First-principles data

| Crystal | Symmetry | Method | Cell volume per atom [A^3/atom] | measured |
|---|---|---|---|---|
| Th2SiTe2 | P-3m1 | r²SCAN+rVV10 | 34.9 | - |
| orthorhombic Ba4AsCl5 | Immm, no. 71 | r²SCAN+rVV10 | 35.8 | - |
| tetragonal MnBa2SbO6 | I4/mmm, no. 139 | r²SCAN | 13.4 | - |
| monoclinic TiAs2Se5 | C2, no. 5 | vdW-DF-cx | 23.5 | - |
| tetragonal manganese aluminum germanide | P4/nmm, no. 129 | PBE | 13.3 | volume = 15.15 Å³/atom (diffraction) |
| orthorhombic ReCs3O5 | Cmcm, no. 63 | r²SCAN+rVV10 | 20.9 | - |
| Cs2SbI6 | Fm-3m | r²SCAN | 45.8 | - |
| monoclinic Mn2Li4Sb3 | Cc, no. 9 | r²SCAN | 22.6 | - |